With MACE-MPA-0 (machine-learned potential), we obtain for TaNbMn2Ru4 (space group R-3m) (-3% biaxial strain in the (0001) plane) a strain energy per atom of 39.48 meV atom⁻¹ and a mean biaxial stress (tension positive) of -14.70 GPa.

With SevenNet-l3i5 (machine-learned potential), we obtain for Y4HfZrSi2O14 (space group Cm) a volume of 15 Å³/atom.

With PET-MAD-S 1.6 (machine-learned potential), we obtain for TaNbC2 (space group R-3m) ((0001) biaxial strain, ε = -3%) a strain energy per atom of 23.29 meV atom⁻¹ and a mean biaxial stress (tension positive) of -12.14 GPa.

With PBEsol, we obtain for a nanosheet of WPt2Se6 an avg. NN distance rNN of 2.505 angstrom, a thickness between the outermost atoms of 3.133 angstrom, a lattice parameter a of 6.029 angstrom and a mean distance between the selenium site and the 3 closest atoms of 2.549 angstrom.

With PBEsol, we obtain for cubic perovskite KSnI3 (at 4 GPa) a volume of 39 Å³/atom.

Calculations on Y4As2Te3 (space group P-6m2) with r2SCAN yield a volume of 32 Å³/atom.

Calculations on NiCr2Sn2 (space group Pnma) with PBE yield a largest local magnetic moment (spin contribution) of 2.840 μ_B.

With LDA, we obtain for ScGaAlN3 (space group I4mm) ((001) biaxial strain, ε = -3%) a computed band-gap energy of 0.5 eV.

Calculations on Cu2GaAlO4 (space group C2/m) with MACE-MPA-0+D3(BJ) (machine-learned potential) yield a B0 of 160 GPa.

Calculations on Co (space group Fm-3m) with SevenNet-l3i5 (machine-learned potential) yield a vL (polycrystal) of 4.529 km s⁻¹, a polycrystalline transverse sound velocity of 2.654 km s⁻¹ and a Debye temperature from elastic wave velocities of 394.7 K. Measurements on Co (Fm-3m) find a Debye temperature of 410 K (cubic). Measurements on Co (P63/mmc) find a longitudinal speed of sound of 5.827 km/s (298 K) and a transverse speed of sound of 3.1 km/s (293 K).

With MACE-MPA-0 (machine-learned potential), we obtain for CoRu2NiSi4 (space group Pm) a formation energy from the elements of -0.5 eV/atom.

Calculations on a sheet of Sb4Se3Te3 (+1.5% biaxial strain in its plane) with r2SCAN (remark: doubtful) yield an ionization potential of 5.2 eV.

With r2SCAN, we obtain for CsLiMoS4 (space group F-43m) a formation energy from the elements of -1.0 eV/atom.

With PBE, we obtain for wurtzite GaP (-1.5% biaxial (0001) strain at constant perpendicular cell length) a computed band-gap energy of 1.4 eV. In experiments on GaP (P63mc), the band gap is 2.19 eV (nanostructure, film, 10 K, photoluminescence excitation).

With PBEsol+D3, we obtain for Sr3PbF8 (space group Pm-3m) a B0 of 83 GPa.

With PBEsol, we obtain for θ-Ga2Cu a B0 of 83 GPa.